Computed values

Within r²SCAN shifted to the HSE06 gap, Tl3KF6 (space group P21/c) is found to have an onset of direct absorption at 1 per μm of 4.42 eV, a calculated onset above band gap of 0.12 eV, an onset of direct absorption at 10 per μm of 4.57 eV, a direct absorption at 589 nm of 0.00 per μm and an efficiency of an ideal solar cell 0.5 μm thick by direct absorption of 0.0 %.

Within r²SCAN, Ag2Ni4Si7 (space group C2/m) is found to have a states at the Fermi level of 0.15 per eV per atom.

Within r²SCAN, CuCr2S4 (space group Pnma) is found to have a states at the Fermi level per eV per atom of its element (Cu 3d) of 0.77, a states at the Fermi level per eV per atom of its element (Cr 3d) of 0.35 and a states at the Fermi level per eV per atom of its element (S 3p) of 0.51.

SnAu2CaSe4 (space group I222) was studied in r²SCAN+rVV10, where its electron effective mass equals 0.46 m_e.

Within r²SCAN, Al2Pd2Y (space group I4/mmm) is found to have an interband ε2 (3 eV) of 6.5 and an interband ε2 (5 eV) of 6.8.

Within r²SCAN, Sn2Pt (space group Pnnm) is found to have a colour CIELAB (L*) of 73, a colour CIELAB (a*) of 3, a colour CIELAB (b*) of -9 and a colour CIELAB (C*) of 9.

Within r²SCAN, Ru3CrTa4 (space group P4/mmm) is found to have an absorption of a small sphere in water (400 to 700 nm) of 9.1 μm²/μm³ and an absorption of a small sphere in water (700 to 1350 nm) of 4.4 μm²/μm³.

Within r²SCAN+rVV10 shifted to the HSE06 gap, HgRb2Po (space group Fm-3m) is found to have a refractive index at long wavelengths of 2.53, an electronic permittivity of 6.42, a refractive index at 589 nm of 3.17, an onset of direct absorption at 1 per μm of 2.40 eV, a calculated onset above band gap of 0.11 eV and an onset of direct absorption at 10 per μm of 2.53 eV.

NiCaSr3 (space group Pm-3m) was studied in r²SCAN, where its colour CIELAB (L*) equals 83, its colour CIELAB (a*) equals -4, its colour CIELAB (b*) equals 9 and its colour CIELAB (C*) equals 10.

Within r²SCAN, Sn2MoZr8 (space group Immm) is found to have an electrons per atom (filled shells, Sn 5p) of 3.1 and a band centre from the Fermi level (filled shells, Sn 5p) of -2.87 eV.

C20H12FeN8Pt (space group P-1) was studied in r²SCAN+rVV10, where its volume equals 11 Å³/atom. When C20H12FeN8Pt (P-1) is measured, the volume is 11.27 Å³/atom (200 K, diffraction).

LuNi4P2 (space group P42/mnm) was studied in r²SCAN, where its interband ε2 (3 eV) equals 9.7 and its interband ε2 (5 eV) equals 7.4.